{"formula": "CuPt-ordered Ga2PAs", "sg": "R3m", "case": "R3m order with 50% unlike pairs", "xc": "GFN1-xTB (tight binding)", "volume [Å³ per atom]": 23}
{"formula": "Mg5HgO6", "sg": "Cmmm", "xc": "MACE-MPA-0 (machine-learned potential)", "volume [Å³ per atom]": 11}
{"formula": "monoclinic Ge1 N8 Si2 Sn3", "sg": "Pm, #6", "case": "+0.75% biaxial strain in the (001) plane", "xc": "DFT-PBE", "volume [Å³ per atom]": 14}
{"formula": "monoclinic Ge3 Si2 Sn1", "sg": "Cm, #8", "case": "Imm2 order", "xc": "LAK", "volume [Å³ per atom]": 25}
{"formula": "orthorhombic Ge1 Hf4 O16 Si1 Sn2", "sg": "Pmmm, #47", "case": "+1% uniaxial strain along [010]", "xc": "DFT-PBE", "volume [Å³ per atom]": 12}
{"formula": "Al3P2As", "sg": "P3m1", "case": "-1.5% uniaxial strain along [0001]", "xc": "DFT-PBEsol", "volume [Å³ per atom]": 21}
{"formula": "trigonal ordered Ge0.625Si0.375", "sg": "P3m1, #156", "case": "+3.6% uniaxial strain along [1-100]", "xc": "DFT-PBE", "volume [Å³ per atom]": 23}
{"formula": "tetragonal Nb1 O6 Pb2 Ru1", "sg": "P4/mmm, #123", "xc": "MACE-MPA-0 (machine-learned potential)", "volume [Å³ per atom]": 14}
{"formula": "β-Zn2V2O7", "observed": "volume = 12.71 Å³/atom (diffraction)", "xc": "DFT-PBE", "volume [Å³ per atom]": 13}
{"formula": "rhombohedral Cu1 Ga1 S1 Te1", "sg": "R3m, #160", "case": "-1% uniaxial strain along [0001]", "xc": "PET-MAD-S 1.6 (machine-learned potential)", "volume [Å³ per atom]": 23}
{"formula": "rock salt RbI", "sg": "Fm-3m, #225", "observed": "volume = 49.47 Å³/atom (diffraction)", "xc": "PET-OMat-S (machine-learned potential)", "volume [Å³ per atom]": 53}
{"formula": "T-phase AgNbO3", "observed": "AgNbO3 (Pbcm): volume = 12.15 Å³/atom (292 K, diffraction)", "xc": "DFT-PBEsol", "volume [Å³ per atom]": 12}
{"formula": "perovskite-type RbNbO3", "sg": "Amm2, #38", "observed": "volume = 13.63 Å³/atom (300 K, diffraction)", "xc": "DFT-PBEsol", "volume [Å³ per atom]": 13}
{"formula": "tetragonal Cr1 O6 V1 W1", "sg": "P-421m, #113", "xc": "MACE-MPA-0 (machine-learned potential)", "volume [Å³ per atom]": 11}
{"formula": "tetragonal Al2 Ir1", "sg": "P4/mmm, #123", "case": "+1% uniaxial strain along [110]", "xc": "MACE-MPA-0 (machine-learned potential)", "volume [Å³ per atom]": 17}
{"formula": "rhombohedral Ge4 Ni1 Ru1", "sg": "R-3m, #166", "case": "+1% biaxial strain in the (10-10) plane", "xc": "DFT-PBEsol", "volume [Å³ per atom]": 16}
{"formula": "orthorhombic Bi1 In1", "sg": "Immm, #71", "case": "+0.5% uniaxial strain along [100]", "observed": "unstrained Bi1 In1 (P4/nmm): volume = 29.88 Å³/atom (diffraction)", "xc": "DFT-PBEsol", "volume [Å³ per atom]": 29}
{"formula": "monoclinic Co1 Hf1 Pt2 Si4", "sg": "Pm, #6", "xc": "DFT-PBE", "volume [Å³ per atom]": 15}
{"formula": "BaPd2As2", "sg": "P4/mmm", "xc": "SevenNet-l3i5 (machine-learned potential)", "volume [Å³ per atom]": 23}
{"formula": "tetragonal Cu1 O1", "sg": "P42/mmc, #131", "observed": "Cu1 O1 (C2/c): volume = 10.13 Å³/atom (diffraction)", "xc": "DFT-PBEsol", "volume [Å³ per atom]": 11}
{"formula": "tetragonal Mg2 Nb1 O6 Sc1", "sg": "P4/mmm, #123", "xc": "DFT-r2SCAN", "volume [Å³ per atom]": 13}
{"formula": "diamond cubic Si", "sg": "Fd-3m", "observed": "volume = 20.02 Å³/atom (diffraction)", "xc": "BLYP", "volume [Å³ per atom]": 22}
{"formula": "rhombohedral Li1 Nb1 Se3", "sg": "R-3c, #167", "xc": "PET-OMAD-S (machine-learned potential)", "volume [Å³ per atom]": 22}
{"formula": "sederholmite (NiSe)", "case": "-2% biaxial strain in the (11-20) plane", "observed": "unstrained NiSe (P63/mmc): volume = 15.51 Å³/atom (diffraction)", "xc": "vdW-DF-cx", "volume [Å³ per atom]": 15}
{"formula": "LiWO3", "sg": "R-3c", "xc": "DFT-PBE", "volume [Å³ per atom]": 11}
{"formula": "monoclinic Cd2 Mg1 S4 Zn1", "sg": "Pm, #6", "xc": "PET-OMat-S (machine-learned potential)", "volume [Å³ per atom]": 24}
{"formula": "orthorhombic Mo2 P4 Ta1 W1", "sg": "Pmm2, #25", "case": "+0.8% biaxial strain in the (001) plane", "xc": "PET-OMat-S (machine-learned potential)", "volume [Å³ per atom]": 15}
{"formula": "orthorhombic Hf2 K1 O6 Sc1", "sg": "Amm2, #38", "xc": "DFT-PBEsol", "volume [Å³ per atom]": 14}
{"formula": "cubic Ag1 Al1 Cs2 H6", "sg": "Fm-3m, #225", "xc": "DFT-PBEsol", "volume [Å³ per atom]": 14}
{"formula": "orthorhombic Mo1 Pt2 Si3", "sg": "Pmc21, #26", "case": "-1% uniaxial strain along [001]", "observed": "unstrained Mo1 Pt2 Si3 (Pmc21): volume = 14.57 Å³/atom (293 K, diffraction)", "xc": "PET-OMAD-S (machine-learned potential)", "volume [Å³ per atom]": 14}
{"formula": "tetragonal Ba3 Hf2 O9 Sn1", "sg": "P4/mmm, #123", "xc": "PBE+rVV10L", "volume [Å³ per atom]": 15}
{"formula": "MgZn3O4", "sg": "P3m1", "case": "at 12 GPa", "xc": "MACE-MPA-0+D3(BJ) (machine-learned potential)", "volume [Å³ per atom]": 11}